Compound	Symmetry	Case	Method	Remark	Result	experiment
HfZr2SiO8	Pmmn	-	r²SCAN	-	onset of the high-absorption region (α ≥ 10/μm) 4.553 eV; reflectance at 589 nm 13.39 %; index of refraction at 589 nm 2.155; k (589 nm) 0.000; index of refraction at 193 nm 2.205; k (193 nm) 0.939	-
AuAl8	I4/mmm	+0.75% (100) biaxial strain	PBEsol	-	mean atomic volume 16 Å3/atom	-
ordered InAs0.375Sb0.625	C222	uniaxially strained by -2.4% along [100], zero transverse strain	PBEsol	doubtful	strain energy 4.527 meV atom⁻¹	-
NaSr2Ca2B3N6	Fmmm	-	HSE12	-	computed band gap 3.5 eV	-
InNbP2O8	C2/m	-	Hartree-Fock	-	onset of the high-absorption region (α ≥ 10/μm) 9.827 eV; reflectance at 589 nm 4.743 %; index of refraction at 589 nm 1.557; k (589 nm) 0.000; index of refraction at 193 nm 1.644; k (193 nm) 0.000	-
C11H15AgCl2N2O2	P1	-	r²SCAN+D3(BJ)	-	mean atomic volume 10 Å3/atom	-
NaBaCdSb	P4_2/mmc	-	HSE06	-	computed band gap 0.0 eV	-
AlNb3	Immm	-	RPA@r²SCAN	-	formation energy from the elements -0.1 eV atom⁻¹	AlNb3 (Pm-3n): formation enthalpy = -77 kJ/mol (powder, 298 K, Knudsen effusion vapour pressure)
ZrAl3-type MnPd3	-	-1% (100) biaxial strain	CHGNet 0.3.0 (machine-learned potential)	-	mean atomic volume 15 Å3/atom	unstrained MnPd3 (I4/mmm): volume = 14.83 Å³/atom (diffraction)
Hf3Zr3GaBi2	P-62m	(11-20) biaxial strain, ε_∥ = +4.5%, ε_⊥ = 0	r²SCAN	-	near-Fermi-level density of states (DOS, window half-width ≈ 0.2 eV) 0.295 states/eV per atom; average in-plane stress (tensile positive) 8.977 GPa	-
AlSe	-	two-dimensional structure, ε_biax = -1% in plane	HSE06@PBE	-	computed E_g^dir 3.443 eV	-
TiTaO4	I-4m2	+1.6% (001) biaxial strain	MACE-MPA-0 (machine-learned potential)	-	strain energy 5.404 meV atom⁻¹; average in-plane stress (tensile positive) 4.293 GPa	-